Simulation summary

compound; space group; case; experiment; method; remark; result
hexagonal LiO; -; sheared by +4.5% between the [0001] and [112̄0] axes; -; DFT-LDA; -; "lowest q = 0 optical phonon frequency ν_opt (minus sign if imaginary) 135.5 cm⁻¹; relative permittivity ε_r (electronic contribution, averaged over directions) 3.248; n_∞ (orientational average) 1.802"
Zn₂VN₃; Cmc2₁; at the lattice parameters of Zn₂TaN₃; Zn2VN3 (alloy, P63mc): band gap 2.15 eV (film, optical transmittance edge); BLYP; -; computed VBM–CBM gap 1.3 eV
ZrAlC₂; P4/mmm; -; -; r2SCAN meta-GGA; -; "DOS within ~0.2 eV of E_F 0.605 states/eV per atom; Fermi velocity averaged over the Fermi surface 4.562 10⁵ m/s; direction-averaged ω_p 5.745 eV; bare in-plane plasma frequency ω_p,ab 4.522 eV; ω_p ∥ c 7.622 eV; orientation-averaged ρλ product 7.731 10⁻¹⁶ Ω m²"
4H-SiC; -; at 5 GPa; SiC (3-layer polytype, F-43m) at ambient pressure: highest zone-centre phonon 795 cm⁻¹ (Raman); PET-OMAD-S (machine-learned potential); without LO-TO splitting; highest optical phonon frequency at Γ 922 cm⁻¹
wurtzite MgO; -; -; MgO (periclase, Fm-3m): density 3.6 g/cm³ (298 K); r2SCAN meta-GGA; -; "length of lattice vector a 3.285 Å; c 5.022 Å; mass density 2.852 g/cm3; mean distance to the closest neighbouring atom 1.968 Å; mean separation ⟨d⟩ between magnesium and its 4 closest neighbors 1.972 Å"
CaGe₄O₉; C2; -; -; GGA-PBEsol; -; computed min. direct gap 3.229 eV
HfV2WO10; P4; -; -; r2SCAN0; -; computed min. direct gap 3.696 eV
Ni₃Au₂Bi; P6̄m2; -; -; optB88-vdW; without LO-TO splitting; highest optical phonon frequency at Γ 246 cm⁻¹
GeMoTe₃; R3̄; -; -; r2SCAN+rVV10; -; net magnetization 0.6 μB per atom
Ta4Mo3; P6/mmm; on the lattice of Ta4Cr3; -; SCAN+rVV10; -; DOS within ~0.2 eV of E_F 0.857 states/eV per atom
GaIn₄N₅; I4̄m2; -; Ga0.2In0.8N (alloy, P63mc): band gap 0.98 eV (film, 10 K, photoluminescence); revPBE0; -; computed VBM–CBM gap 1.4 eV
Sr₃ZrAl₂O₉; P3̄m1; -; -; HSE06 hybrid DFT; -; formation enthalpy -2.8 eV per atom
Ni₄Cu₃; R3; at the lattice parameters of Pt₄Cu₃; -; r2SCAN meta-GGA; -; "mean distance to the closest neighbouring atom 2.599 Å; ⟨d_NN⟩ (Ni site, 12-fold coordination) 2.685 Å"
LaHg₃Al; I4mm; ε_biax = +0.5% in the (001) plane; -; GGA-PBEsol; -; "DOS within ~0.2 eV of E_F 0.423 states/eV per atom; E_strain 0.292 meV per atom; average in-plane stress (σ_xx + σ_yy)/2 (tensile > 0) 0.420 GPa"
RuWN; Imma; -; -; GGA-PBEsol; -; lowest q = 0 optical phonon frequency ν_opt (minus sign if imaginary) -62.43 cm⁻¹
KBiS₂; P3̄m1; -; KBiS2 (R-3m): volume 27.18 Å³/atom (293 K, diffraction); GGA-PBEsol; -; cell volume per atom 27 Å³/atom